Simulation summary

SevenNet-l3i5 (machine-learned potential) predicts that cadmium sulfide (P6$_3$mc) (-0.5% biaxial strain in the (10-10) plane) has a total energy per atom referenced to zero strain of 0.286 meV atom⁻¹ and an average in-plane stress (tensile positive) of -0.349 GPa. PBE gives SnMg$_2$SiN$_4$ (I$\bar{4}$) (-0.8% uniaxial strain along [001]) a unit-cell parameter a of 4.757 Å, a c lattice constant of 8.817 Å, a ρ of 4.185 g/cc, a mean NN distance of 1.897 Å, a shortest bond length from Mg to its first coordination sphere of 2.089 Å and a maximum distance from Mg to its first-shell neighbors of 2.135 Å. rev-vdW-DF2 gives Ge$_2$SiN$_4$ (R3m) (remark: doubtful: it includes the strain energy of another functional's geometry) a ΔE$_f$ of -0.39 eV per atom. SevenNet-0 (machine-learned potential) predicts that Cu$_3$AgO$_2$ (R$\bar{3}$m) has a bulk modulus K of 78 GPa. Stillinger-Weber (force field) predicts that ZnCdSeTe (P3m1) (remark: without LO-TO splitting) has a maximum zone-center phonon frequency (no LO-TO splitting) of 301 cm-1. PET-MAD-S 1.6 (machine-learned potential) predicts that niobium nitride (Fm$\bar{3}$m) has a bulk modulus K of 251 GPa. Experimentally, it has a bulk modulus of 292 GPa (single crystal, from measured single-crystal elastic constants). PBEsol predicts that cubic CaTiO3 (Pm-3m) (at 2.5 GPa) has a volume of 11.2 A^3/atom. In experiments on CaTiO3 (Pnma) at ambient pressure, the volume is 11.18 Å³/atom (298 K, diffraction). PBE predicts that NiAs-type molybdenum mononitride (+0.75% uniaxial strain along [1-100]) has a density of electronic states g(E) within roughly 0.2 eV on either side of the Fermi level of 0.484 states/eV per atom, a mean Fermi velocity ⟨v$_F$⟩ of 6.740 10⁵ m/s, a total energy per atom referenced to zero strain of 0.822 meV atom⁻¹ and a longitudinal stress in uniaxial tension (+) or compression (−) of 3.404 GPa. PBEsol gives PbSiC$_2$ (P3m1) a volume of 13.9 A^3/atom. PET-OMat-S (machine-learned potential) predicts that Ag$_2$Sc (I4/mmm) (+1.5% uniaxial strain along [110]) has a lowest optical phonon frequency at Γ (imaginary shown as negative) of 110.6 cm-1. mBJ gives AlScY$_6$N$_8$ (C2/m) a harmonic average of the effective mass of holes over crystal directions of 0.466 m0. rev-vdW-DF2 gives PdTe2 (P-3m1) a density of electronic states g(E) within roughly 0.2 eV on either side of the Fermi level of 0.511 states/eV per atom. PBE+D3(BJ) gives Ti$_2$S$_2$SeTe (P3m1) a ΔE$_f$ of -1.16 eV per atom. PBEsol gives a freestanding sheet of Fe$_4$Se$_3$Te (remark: doubtful) a mean NN distance of 2.293 Å, a vertical height h between the lowest and highest atoms of 2.977 Å, a unit-cell parameter a of 3.654 Å, a b lattice parameter of 7.301 Å and a Fe-site bond length averaged over the 8 nearest neighbours of 2.451 Å. PET-MAD-S 1.6 (machine-learned potential) gives InGaAlAs3 (P3m1) a ΔE$_f$ of -0.44 eV per atom. r2SCAN gives CoAg$_2$KO$_3$ (Pnma) a highest spin moment of any atom of 2.800 μ_B. PBEsol predicts that a freestanding sheet of ZrHfSe$_2$Te$_2$ (+3% uniaxial strain along a shortest lattice vector) has a vacuum work function of 5.06 eV. LDA gives zinc-blende gallium nitride (+2.4% uniaxial strain along [001], other dimensions held) a total energy per atom referenced to zero strain of 5.663 meV atom⁻¹ and a longitudinal stress in uniaxial tension (+) or compression (−) of 6.684 GPa. PBEsol gives Au3In (P-3m1) (remark: doubtful) a mean Fermi velocity ⟨v$_F$⟩ of 8.249 10⁵ m/s. PBE gives orthorhombic lanthanum vanadite a theoretical band gap of 0.00 eV. Experiment gives it an optical gap of 1.0 eV (indirect absorption edge, approximate). r2SCAN predicts that a freestanding sheet of MoWTe$_4$ (+2% uniaxial strain along a shortest lattice vector) has a total energy per atom referenced to zero strain of 3.599 meV atom⁻¹ and a uniaxial stress (tension positive) of 1.569 N/m. PET-MAD-S 1.6 (machine-learned potential) predicts that Ca4PBiO (I4mm) (+0.5% biaxial strain in the (100) plane) (remark: without LO-TO splitting) has a maximum zone-center phonon frequency (no LO-TO splitting) of 388 cm-1. CHGNet 0.3.0 (machine-learned potential) gives In4NAs3 (Pmm2) (+1% biaxial strain in the (010) plane) a total energy per atom referenced to zero strain of 0.663 meV atom⁻¹ and an average in-plane stress (tensile positive) of 0.395 GPa. MACE-MPA-0 (machine-learned potential) gives In$_3$AlGa$_4$Sb$_8$ (R3m) a bulk modulus K of 46 GPa. PW91 gives Ag$_3$Pt (Cmmm) (on the lattice of CoAg3) a theoretical band gap of 0.00 eV. PBE+U gives a freestanding sheet of VSSe (+1% biaxial strain in its plane) a highest spin moment of any atom of 1.330 μ_B, a total energy per atom referenced to zero strain of 1.935 meV atom⁻¹ and an average in-plane stress (tensile positive) of 0.959 N/m. PBEsol predicts that T′-PdLa$_2$O$_4$ has a unit-cell parameter a of 4.041 Å, a c lattice constant of 12.46 Å, a ρ of 7.316 g/cc and a mean NN distance of 2.221 Å. In the lab, it shows a = 4.055, c = 12.62 Å (powder) and a density of 7.177 g/cm³ (powder, X-ray). HSE06 gives rutile hafnium oxide a theoretical band gap of 5.71 eV. When HfO2 (phase not stated) is measured, the band gap is 5.65 eV (300 K). BLYP gives GeSi$_2$ (P3m1) (remark: doubtful: it includes the strain energy of another functional's geometry) a ΔE$_f$ of 0.06 eV per atom. PBEsol predicts that CuInH$_2$O$_2$ (C2) has a unit-cell parameter a of 8.342 Å, a c lattice constant of 2.854 Å, a ρ of 5.167 g/cc, a mean NN distance of 1.368 Å and a conventional-cell β of 90.66 degrees. r2SCAN predicts that HfSi (Cmmm) has a density of electronic states g(E) within roughly 0.2 eV on either side of the Fermi level of 0.423 states/eV per atom and a mean Fermi velocity ⟨v$_F$⟩ of 5.425 10⁵ m/s. PET-OMat-S (machine-learned potential) predicts that HgMoTa$_2$ (Fm$\bar{3}$m) (at 4 GPa) (remark: without LO-TO splitting) has a maximum zone-center phonon frequency (no LO-TO splitting) of 185 cm-1.